Computed values

1. NaYF₄ (space group R3̄m), on the lattice of NaScF4: GGA-PBEsol calculated band gap 7.14 eV
2. Sb (space group Pm3̄m), at 3 GPa: r²SCAN lattice constant a 3.041 Å, density 7.192 g/cm³, mean distance to the nearest neighbour 3.041 Å, shortest distance from Sb to its first shell of neighbours 3.041 Å, longest distance from Sb to its first shell of neighbours 3.041 Å [measured: Sb (Pm-3m) at ambient pressure: a = 3.16 Å (diffraction); Sb (antimony, A7 (arsenic type), R-3m) at ambient pressure: density = 6.7 g/cm³]
3. Sc2V2NiAu (space group P4/mmm): GGA-PBEsol density 7.832 g/cm³, mean distance to the nearest neighbour 2.697 Å, lattice constant a 2.989 Å, lattice constant c 10.62 Å, mean distance from the Au site to its 12 nearest neighbours 2.951 Å
4. LiYAgP₂ (space group Pmmm): GGA-PBEsol longest distance from P to its first shell of neighbours 2.215 Å
5. ordered Ga₀.₅Al₀.₅As (space group R3m), -0.8% biaxial strain in the (0001) plane: r2SCAN+D4 calculated smallest direct gap 1.540 eV
6. 4H-C: PET-MAD-S 1.6 (machine-learned potential) lowest optical phonon at the zone centre (negative if imaginary) 385.8 cm⁻¹
7. RbKTiCl₆ (space group F4̄3m), +0.5% uniaxial strain along [001]: r²SCAN calculated band gap 2.53 eV
8. CrFe₂F₉ (space group P3̄m1): PBE+U lattice constant a 5.503 Å, lattice constant c 6.738 Å